First-principles data

Within r2SCAN+rVV10, rhombohedral niobium tungsten selenide (Nb4WSe10) (No. 160) (+3% biaxial strain parallel to (0001)) is found to have a lattice constant a of 3.534 Å, a lattice constant c of 94.97 Å, a density of 6.523 g/cm³, a mean distance to the nearest neighbour of 2.610 Å, a shortest distance from W to its first shell of neighbours of 2.583 Å and a longest distance from W to its first shell of neighbours of 2.586 Å.

Within DFT-r2SCAN, CGe13Si2 (P3m1) (-1% biaxial strain in the (0001) plane) is found to have a lattice constant a of 3.861 Å, a lattice constant c of 25.72 Å, a density of 5.063 g/cm³, a mean distance to the nearest neighbour of 2.339 Å, a shortest distance from C to its first shell of neighbours of 2.011 Å and a longest distance from C to its first shell of neighbours of 2.011 Å.

monoclinic CaGe4O9 (No. 5) (-1% biaxial strain parallel to (010)) was studied in DFT-r2SCAN, where its lattice constant a equals 7.146 Å, its lattice constant b equals 11.23 Å, its lattice constant c equals 4.680 Å, its density equals 4.674 g/cm³, its mean distance to the nearest neighbour equals 1.804 Å and its shortest distance from O to its first shell of neighbours equals 1.740 Å. Experimentally, unstrained CaGe4O9 (hexagonal) has a density of 4.61 g/cm³.

orthorhombic InGa3P2Sb2 (No. 35) (under uniaxial strain of +3% in the [100] direction) was studied in DFT-r2SCAN, where its lattice constant a equals 8.558 Å, its lattice constant b equals 8.355 Å, its lattice constant c equals 5.843 Å, its density equals 5.004 g/cm³, its mean distance to the nearest neighbour equals 2.505 Å and its shortest distance from Sb to its first shell of neighbours equals 2.615 Å.

Within DFT-r2SCAN, TaNbSi3C5 (P3m1) (-1% uniaxial strain along [1-100]) is found to have a lattice constant a of 3.164 Å, a lattice constant c of 13.59 Å, a density of 5.856 g/cm³, a mean distance to the nearest neighbour of 1.935 Å, a shortest distance from C to its first shell of neighbours of 1.885 Å and a longest distance from C to its first shell of neighbours of 2.152 Å.

monoclinic MgSnP2O8 (No. 12) was studied in DFT-HSE06, where its lattice constant a equals 7.947 Å, its lattice constant b equals 5.251 Å, its lattice constant c equals 6.606 Å, its density equals 4.013 g/cm³, its mean distance to the nearest neighbour equals 1.599 Å and its β of the conventional cell equals 91.66 °.

Within HSE06+D3, rhombohedral hexabromodisilane (SiBr3) (No. 148) is found to have a lattice constant a of 6.820 Å, a lattice constant c of 22.13 Å, a density of 2.993 g/cm³ and a mean distance to the nearest neighbour of 2.198 Å.

Within DFT-r2SCAN, orthorhombic Ag-In compound Ag13In3 (No. 38) is found to have a lattice constant a of 8.404 Å, a lattice constant b of 8.280 Å, a lattice constant c of 8.338 Å, a density of 9.998 g/cm³, a mean distance to the nearest neighbour of 2.894 Å and a shortest distance from In to its first shell of neighbours of 2.879 Å.

rhombohedral hafnium zirconium tin oxide (HfZr3SnO10) (No. 160) was studied in DFT-r2SCAN, where its lattice constant a equals 3.575 Å, its lattice constant c equals 44.38 Å, its density equals 7.412 g/cm³ and its mean distance to the nearest neighbour equals 2.192 Å.

TaNbRh6 (P4/mmm) (-1.5% biaxial strain in the (001) plane) was studied in DFT-r2SCAN, where its lattice constant a equals 5.388 Å, its lattice constant c equals 3.924 Å, its density equals 12.99 g/cm³, its mean distance to the nearest neighbour equals 2.694 Å, its shortest distance from Rh to its first shell of neighbours equals 2.694 Å and its longest distance from Rh to its first shell of neighbours equals 2.735 Å.

Within DFT-r2SCAN, orthorhombic Li-Mg-Cu-Al compound LiMgCu12Al2 (No. 44) (+1.6% biaxial strain parallel to (010)) is found to have a lattice constant a of 5.249 Å, a lattice constant b of 8.379 Å, a lattice constant c of 9.055 Å, a density of 7.070 g/cm³, a mean distance to the nearest neighbour of 2.555 Å and a shortest distance from Li to its first shell of neighbours of 2.584 Å.

Cr3Si (Pm-3n) was studied in DFT-r2SCAN, where its lattice constant a equals 4.472 Å, its density equals 6.833 g/cm³, its mean distance to the nearest neighbour equals 2.302 Å, its shortest distance from Cr to its first shell of neighbours equals 2.236 Å and its longest distance from Cr to its first shell of neighbours equals 2.739 Å. In experiments on it, a = 4.56 Å and the density is 6.54 g/cm³.

YIrAgAl5 (C2/m) was studied in DFT-r2SCAN, where its lattice constant a equals 8.470 Å, its lattice constant b equals 9.685 Å, its lattice constant c equals 8.047 Å, its density equals 5.990 g/cm³, its mean distance to the nearest neighbour equals 2.570 Å and its β of the conventional cell equals 118.4 °.

Zr2IrNi3Si4 (P-4m2) was studied in DFT-r2SCAN, where its lattice constant a equals 3.846 Å, its lattice constant c equals 9.439 Å, its density equals 7.888 g/cm³ and its mean distance to the nearest neighbour equals 2.386 Å.

Within DFT-HSE06, orthorhombic Al3BAs3Sb (No. 38) is found to have a lattice constant a of 3.927 Å, a lattice constant b of 7.878 Å, a lattice constant c of 11.26 Å, a density of 4.180 g/cm³, a mean distance to the nearest neighbour of 2.299 Å and a shortest distance from Sb to its first shell of neighbours of 2.359 Å.

orthorhombic Pd-Sn compound PdSn3 (No. 59) (+1% biaxial strain parallel to (001)) was studied in DFT-r2SCAN, where its lattice constant a equals 3.560 Å, its lattice constant b equals 6.073 Å, its lattice constant c equals 8.732 Å, its density equals 8.138 g/cm³, its mean distance to the nearest neighbour equals 2.781 Å and its shortest distance from Pd to its first shell of neighbours equals 2.756 Å.